DFT results

1. TlMnCrO4 in P1: r2SCAN+rVV10 ΔE_f -1.93 eV atom⁻¹
2. cubic RuCeTe in F-43m: HSE06 calculated E_gap 0.84 eV
3. monoclinic ordered MnBr1.5Cl0.5 in P21: r2SCAN+U+rVV10 crystallographic density D_x 4.20 g/cm3, E_hull (compound itself excluded from the hull) 38 meV/atom
4. β-TiCl3: r2SCAN+rVV10 crystallographic density D_x 2.69 g/cm3, E_hull (compound itself excluded from the hull) -77 meV/atom, cohesive energy of the solid 4.19 eV atom⁻¹; vs lab value: TiCl3 (phase not stated): cohesive energy = 3.93 eV per atom (heats of formation); TiCl3 (α, R-3): density = 2.66 g/cm³ (293 K, pycnometry)
5. CaMnBi2 in P4/nmm: r2SCAN ΔE_f -0.51 eV atom⁻¹
6. monoclinic Na3Ag2CuC6N6 in C2/m: r2SCAN crystallographic density D_x 2.76 g/cm3, cohesive energy of the solid 4.88 eV atom⁻¹
7. cubic TaCu3S4 in P-43m: r2SCAN crystallographic density D_x 5.56 g/cm3, E_hull (compound itself excluded from the hull) 67 meV/atom, cohesive energy of the solid 4.59 eV atom⁻¹
8. orthorhombic PtK2Se2 in Immm: r2SCAN+rVV10 crystallographic density D_x 5.43 g/cm3, E_hull (compound itself excluded from the hull) -98 meV/atom, cohesive energy of the solid 3.74 eV atom⁻¹
9. monoclinic Mn2O6Se in C2: r2SCAN calculated minimum direct band gap 1.50 eV
10. orthorhombic CoO2H2 in P212121: r2SCAN ΔE_f -1.04 eV atom⁻¹; vs lab value: CoO2H2 (P-3m1): formation enthalpy = -539.7 kJ/mol (298 K, pink form)
11. orthorhombic CuNa4O4 in Cmcm: r2SCAN V/N 13.8 Å3/atom
12. orthorhombic TiNiSi in Pnma: r2SCAN shear modulus μ 114.8 GPa, modulus of elasticity in tension 286 GPa
13. orthorhombic Fe2RbSe2S in Cmcm: r2SCAN+rVV10 crystallographic density D_x 4.29 g/cm3, E_hull (compound itself excluded from the hull) -7 meV/atom, cohesive energy of the solid 4.03 eV atom⁻¹
14. monoclinic MgBr2O6 in P21/c: r2SCAN V/N 16.0 Å3/atom
15. tetragonal Nd2GeS in I41/amd: r2SCAN+rVV10 crystallographic density D_x 6.31 g/cm3, E_hull (compound itself excluded from the hull) -15 meV/atom, DOS at E_F 0.19 per eV per atom
16. tetragonal MnLu2O2I4 in P-4m2: PBE spontaneous magnetization μ_0M_s in GGA-PBE 0.00 T
17. monoclinic SnLaLiP2 in P21/m: r2SCAN ΔE_f -0.85 eV atom⁻¹
18. hexagonal SnZnCa in P63mc: r2SCAN V/N 23.6 Å3/atom; vs lab value: volume = 23.86 Å³/atom (diffraction)
19. monoclinic Li2O2 in P21/c: r2SCAN V/N 9.9 Å3/atom; vs lab value: Li2O2 (P63/mmc): volume = 8.47 Å³/atom (diffraction)
20. triclinic Be6B2O9 in P1: r2SCAN bulk elastic modulus 219 GPa
21. Li7Pt2As3 in P-3m1: r2SCAN ΔE_f -0.67 eV atom⁻¹
22. tetragonal GaGd2RbS5 in I4/mcm: r2SCAN+rVV10 crystallographic density D_x 5.13 g/cm3, E_hull (compound itself excluded from the hull) 94 meV/atom, cohesive energy of the solid 4.89 eV atom⁻¹
23. hexagonal NbNaSe2 in P63/mmc: HSE06+D3 V/N 18.9 Å3/atom; vs lab value: volume = 20.10 Å³/atom (diffraction)
24. monoclinic K2C2O5 in C2: HSE06 calculated E_gap 6.77 eV